We ran CHGNet 0.3.0 (machine-learned potential) on VNbZnCdO$_{7}$ (P1, triclinic) (-3% isotropic strain within the (001) plane) and found that its volume is 14.4 Å³/atom.
We ran PET-MAD-S 1.6 (machine-learned potential) on ordered Ge$_{0.5}$Si$_{0.5}$O$_{2}$ (Cc, monoclinic) (-1.6% isotropic strain within the (001) plane) and found that its volume is 15.0 Å³/atom.
We ran SevenNet-0 (machine-learned potential) on delta1-molybdenum mononitride (-3% isotropic strain within the (10$\bar{1}$0) plane) and found that its volume is 10.0 Å³/atom. When unstrained MoN (P63mc) is measured, the volume is 10.01 Å³/atom (diffraction).
We ran r2SCAN on ordered Sn$_{0.5}$Ge$_{0.5}$O$_{2}$ (P2/c, monoclinic) (-2.4% isotropic strain within the (100) plane) and found that its volume is 10.2 Å³/atom.
We ran PBEsol on Zn$_{2}$HgCdS$_{4}$ (P3m1, trigonal) and found that its volume is 22.0 Å³/atom.
When Al$_{3}$P$_{2}$Sb (P3m1, trigonal) is calculated with PET-MAD-S 1.6 (machine-learned potential), the volume is 23.3 Å³/atom.
When NbNaOH$_{3}$ (P$\bar{1}$, triclinic) (pressure: 9 GPa) is calculated with PET-MAD-S 1.6 (machine-learned potential), the volume is 9.3 Å³/atom.
When AgCuS (silver copper sulfide) (Cmcm, orthorhombic) is calculated with LDA, the volume is 17.0 Å³/atom. When it is measured, the volume is 18.00 Å³/atom (diffraction).
When ordered CdS$_{0.75}$Te$_{0.25}$ (Cm, monoclinic) (pressure: 4 GPa) is calculated with PBE, the volume is 26.4 Å³/atom.
We ran SevenNet-l3i5 (machine-learned potential) on Au3Cu5O4 (C2) and found that its volume is 14.5 Å³/atom.
We ran PET-OMAD-S (machine-learned potential) on wurtzite GaP (P63mc) and found that its volume is 20.1 Å³/atom. Experimentally, GaP (F-43m) has a volume of 20.24 Å³/atom (diffraction).
We ran PET-MAD-S 1.6 (machine-learned potential) on Cs2LiGaH4F2 (C2/m) (-1% uniaxial strain along [001]) and found that its volume is 16.6 Å³/atom.
When WTaS$_{2}$Se$_{2}$ (P3m1, trigonal) (pressure: 4 GPa) is calculated with PBE+D3(BJ), the volume is 18.2 Å³/atom.
When ordered Hf$_{0.2}$Zr$_{0.8}$O$_{2}$ (I4/m, tetragonal) is calculated with PBEsol, the volume is 10.8 Å³/atom.
When FeCu$_{2}$Ca$_{3}$O$_{6}$ (P4/mmm, tetragonal) (+1.5% isotropic strain within the (001) plane) is calculated with PET-OMat-S (machine-learned potential), the volume is 12.5 Å³/atom.
We ran PBEsol on orthorhombic Nb₂WTiO₈ (Pmmm, no. 47) and found that its volume is 11.2 Å³/atom.